Computed values

Formula  Space group  System  observed  Method  Remark  Result
Pb₄SnTe₅  R3̄m  (112̄0) surface plane, 9.1 Å thick film  Pb0.8Sn0.2Te (alloy, Fm-3m): band gap = 0.21 eV (300 K, p-type, electrolyte contact, near-surface region, capacitance-voltage extrapolation)  rSCAN  -  calculated lowest direct bandgap 1.075 eV
ilmenite NaSbO₃  -  (101̄1) surface plane, 13.5 Å thick film  bulk NaSbO3 (ilmenite, R-3): band gap = 3.6 eV  PBE0@PBE  -  calculated band gap 4.2 eV
InCu₃O₂  P2  -  -  PBEsol  -  V/N 15 Å³/atom
CaIn₂As₂  P6₃/mmc  neutral In-on-Ca antisite defect, periodic cell with 30 atoms  -  PBE  doubtful: the moment doesn't fit the electron count, so bands are partly filled on this k-mesh  calculated electronic gap between occupied and empty levels 0.000 eV
AgCuS  Cmcm  -  a = 4.06, b = 6.66, c = 7.99 Å (diffraction, on the paper's own axes), density = 6.194 g/cm³ (stromeyerite, X-ray density)  PBE  -  lattice constant a 3.985 Å; cell length b 6.861 Å; c-axis lattice parameter 8.470 Å; mass density 5.836 g/cm^3; average nearest-neighbour interatomic distance 2.336 Å; minimum nearest-neighbour distance 2.283 Å
CdBe₃SSe₃  R3m  N on the S site, on 1 of 4 sublattice sites  -  PBEsol  -  ΔE_sub 1.9 eV
GeSiO₄  P2₁  (001) surface plane, 14.3 Å thick film  -  PBE  -  surface formation energy 1.5 J/m2
PbZrSe₂S  Cm  -  -  LDA  doubtful: the average over energy may be far from the value at the Fermi level itself, and can even change the other way  electronic density of states near the Fermi level (within about 0.4 eV) 0.258 states/eV per atom
MoAlB MAB phase  Cmcm  neutral Al-on-B antisite, 30-atom cell  -  PBEsol  -  electronic density of states near the Fermi level (within about 0.4 eV) 0.221 states/eV per atom
LuNbO₄  P2₁  -  -  PBE  -  electron effective mass 2.07 m_e
GeSi₄C₅  Cm  -  -  PBE  -  lattice constant a 10.38 Å; cell length b 3.128 Å; c-axis lattice parameter 7.663 Å; mass density 3.760 g/cm^3; average nearest-neighbour interatomic distance 1.901 Å; average distance between Ge and its 4 nearest neighbours 1.978 Å
Bi₂Sb₂Te₅Se  Cm  sheet, 1-layer slab  -  LDA  doubtful  VBM depth below vacuum 5.5 eV
hexagonal Na₃P  -  Sb on the P site, on 1 of 6 sublattice sites  -  HSE06@PBE  -  calculated largest Eg near the Fermi energy 1.005 eV; calculated electronic gap between occupied and empty levels 1.005 eV
PtTe₂  -  sheet  -  r2SCAN  -  CBM depth below vacuum 4.1 eV
Sc3Al2N5  C2/m  (100) surface, 13.2 Å film  -  PBE  doubtful: it includes the strain energy of another functional's geometry  surface formation energy 2.9 J/m2
SnBiSbTe₄  C2/m  sheet, 1-layer slab  -  r2SCAN+rVV10  doubtful  VBM depth below vacuum 5.0 eV
ZrNi₂  Fd3̄m  neutral Ni-on-Zr antisite defect, supercell of 24 atoms, under nickel-rich conditions  -  PBE  -  formation energy E_f -1.7 eV
WSSe  P3̄m1  sheet, 1-layer slab  -  PBE+D3(BJ)  -  ΔEf -0.6 eV per atom
Au₃PS₃  R3c  -  -  PBEsol  -  average high-frequency dielectric constant 10.51; directionally averaged long-wavelength refractive index 3.242
galena (PbS)  Fm-3m  -  band gap = 0.4 eV (298 K)  GW (G0W0 from PBE)  -  calculated band gap 0.8 eV
beta-Si₃N₄  -  (0001) surface plane, 5.9 Å thick film  bulk Si3N4 (amorphous): band gap = 5.0 eV (approximate value)  PBEsol  -  calculated band gap 2.2 eV
ZrGeO₄  I4̄m2  (100) surface plane, 3.8 Å thick film  -  PBE  doubtful: it includes the strain energy of another functional's geometry  surface formation energy 0.7 J/m2
θ-Al₂O₃  C2/m  (100) surface plane, 17.4 Å thick film  Al2O3 (amorphous): electron affinity = 3 eV  rev-vdW-DF2  -  CBM depth below vacuum 2.7 eV
MgCdSSe  P3m1  (112̄0) surface plane, 6.3 Å thick film  -  MACE-MPA-0+D3(BJ) (machine-learned potential)  -  surface formation energy 0.6 J/m2